{"formula": "(100) tetragonal Ag2AlBSe4 surface", "sg": "#82", "case": "14.4 Å thick film", "xc": "HSE06", "theoretical band gap Eg [eV]": 1.5}
{"formula": "(11-20) rhombohedral Ta3TiC4 surface", "sg": "#166", "case": "4.7 Å thick film", "xc": "r2SCAN", "surface energy per unit area [J m⁻²]": 3.8}
{"formula": "W2Mo3S9Se", "case": "sheet", "xc": "HSE06", "remark": "doubtful", "electron affinity χ [eV]": 3.9}
{"formula": "trigonal BaTaRhO6", "sg": "#149", "xc": "PBEsol", "bulk elastic modulus [GPa]": 95}
{"formula": "tetragonal Hf2Ni2GaBi", "sg": "#122", "xc": "r2SCAN+rVV10", "conduction-band effective mass [m₀]": 0.55}
{"formula": "orthorhombic MgCd2SnO4", "sg": "#38", "xc": "LDA", "theoretical energy gap between occupied and unoccupied states [eV]": 0.664}
{"formula": "monoclinic ordered Sn0.125Ge0.875Te", "sg": "#6", "case": "neutral tellurium vacancy (site 3 of 6), 32 atoms per supercell, pure elements as reference", "xc": "r2SCAN", "E_f [eV]": 1.9}
{"formula": "hexagonal Y2IrGa3", "sg": "#194", "case": "substitutional aluminum on the gallium site, 1 of 18 replaced", "xc": "PET-MAD-S 1.6 (machine-learned potential)", "energy of substitution [eV]": -0.1}
{"formula": "(101) scheelite-type CaMoO4 surface", "case": "9.5 Å thick film", "xc": "HSE06", "theoretical band gap Eg [eV]": 5.4, "experiment": "bulk CaMoO4 (I41/a): band gap 3.87 eV (powder, optical band gap)"}
{"formula": "Ba3Fe2O5Te", "sg": "P4/mmm", "case": "N substituting for O (site 2 of 2), 1 in 15", "xc": "PBEsol+DMFT", "remark": "not the ground state", "largest persistent d-electron local moment in the paramagnet [μB]": 4.677, "maximum equal-time d-shell moment [μB]": 4.709}
{"formula": "Hf4C2SiGe", "sg": "P-6m2", "case": "(11-20) surface, 8.1 Å film", "xc": "r2SCAN+D3(BJ)", "average DOS within approximately ±0.2 eV of the Fermi level [states/eV per atom]": 0.460}
{"formula": "monoclinic ScAgTe2", "sg": "#10", "case": "neutral silver-on-tellurium antisite defect (site 2 of 2), 32 atoms per supercell, pure elements as reference", "xc": "PET-OMat-S (machine-learned potential)", "E_f [eV]": 1.9}